Computed values

With r²SCAN+D3(BJ), we obtain for trigonal HfAs2O6F2 (No. 164) a mean electron mass of 0.53 electron masses.
Calculations on rhombohedral Y6MoO12 (No. 148) with v2-sregTM yield a calculated smallest direct gap of 2.514 eV.
Calculations on trigonal AuAg2Sn (No. 156) with DFT-r2SCAN yield a lowest optical phonon at the zone centre (negative if imaginary) of 31.22 cm⁻¹.
Calculations on cubic Ag3AsO4 (silver orthoarsenate) (No. 218) (+3% biaxial strain parallel to (001), zero out-of-plane strain) with DFT-HSE06 yield a calculated smallest direct gap of 1.411 eV. In the lab, Ag3AsO4 (P-43n) shows an optical gap of 1.55 eV (from a Tauc plot for direct transitions, at an unstated temperature, by diffuse reflectance, on a powder).
Calculations on cubic LiAsF6 (lithium hexafluoroarsenate) (No. 225) (lattice fixed to that of LiPF6) with DFT-PBEsol (remark: without LO-TO splitting) yield a top optical phonon of 715 cm⁻¹. Experimentally, unstrained LiAsF6 (R-3) has a highest zone-centre phonon of 712 cm⁻¹ (powder, infrared absorption).
With DFT-PBEsol, we obtain for tetragonal BaMgAl (No. 139) (uniaxial strain ε = +1% along [110]) a volume of 30.9 Å³ per atom.
With optB88-vdW, we obtain for cubic HfZrMoAu (No. 216) a volume of 19.0 Å³ per atom.
With HISS+SOC, we obtain for MgNb2Ti (P4/mmm) a volume of 18.4 Å³ per atom.